Simulation summary

LiB (space group P63/mmc) was studied in r2SCAN meta-GGA, where its theoretical density equals 1.36 g/cm3, its E_hull (compound itself excluded from the hull) equals 31 meV atom⁻¹, its cohesion energy equals 4.09 eV per atom and its electronic DOS g(E_F) equals 0.17 per eV per atom. MnPO4 (space group C2/c) was studied in r2SCAN meta-GGA, where its magnetization M equals 0.67 μ_B/atom. LaLuTa2O8 (space group C2) was studied in r2SCAN meta-GGA, where its magnetization M equals 0.00 μ_B/atom. Li3B13N14 (space group P1) was studied in r2SCANh, where its calculated smallest valence-to-conduction band separation at the same k-point equals 4.21 eV, its theoretical density equals 2.11 g/cm3 and its E_hull (compound itself excluded from the hull) equals 34 meV atom⁻¹. Within DFT (PBE), orthorhombic perovskite NaMnF3 is found to have a magnetization M of 0.00 μ_B/atom. Within HSEsol, SrMg2N2 (space group P-3m1) is found to have a magnetization M of 0.00 μ_B/atom. LaTaON2 (space group Ima2) was studied in HSE06 hybrid DFT, where its calculated smallest valence-to-conduction band separation at the same k-point equals 2.46 eV. Experiment gives LaTaON2 (alloy, Imma) a band gap of 2.0 eV (optical measurement). Ca6NiAl2 (space group Immm) was studied in r2SCAN meta-GGA, where its E_f equals -0.10 eV per atom. epsilon-NbN was studied in DFT (PBE), where its bulk modulus B equals 315 GPa. In experiments on NbN (hexagonal epsilon-NbN, P63/mmc), the bulk modulus is 360 GPa (powder, synchrotron XRD in diamond-anvil cell). Within r2SCAN meta-GGA, CsCu3CdF12 (space group R3m) is found to have an E_f of -2.01 eV per atom. Pb3(PO4)2 (space group C2/m) was studied in r2SCAN+rVV10, where its theoretical density equals 6.97 g/cm3, its E_hull (compound itself excluded from the hull) equals 33 meV atom⁻¹ and its cohesion energy equals 5.09 eV per atom. Experimentally, Pb3(PO4)2 (C2/c) has a density of 7.45 g/cm³. CsRbPd2F6 (space group Fm-3m) was studied in r2SCAN+rVV10, where its largest atom-resolved magnetic moment equals 1.22 Bohr magnetons, its J_s equals 0.00 T and its energy of the lowest non-ferromagnetic order relative to the ferromagnetic state equals -387 meV per magnetic atom. Y6UO12 (space group R-3) was studied in r2SCAN meta-GGA, where its theoretical density equals 5.98 g/cm3, its E_hull (compound itself excluded from the hull) equals -24 meV atom⁻¹ and its cohesion energy equals 7.22 eV per atom. calcite-type AlBO3 was studied in a fit to the RPA's screening (on r2SCAN's bands), where its inverse screening radius equals 1.55 Å⁻¹. NbKrBr5 (space group P-1) (spin-restricted) was studied in r2SCAN+rVV10, where its theoretical density equals 4.21 g/cm3 and its cohesion energy equals 2.90 eV per atom. Within r2SCAN meta-GGA, TiTaN2 (space group P63/mmc) is found to have an average volume per atom of 10.1 A^3/atom.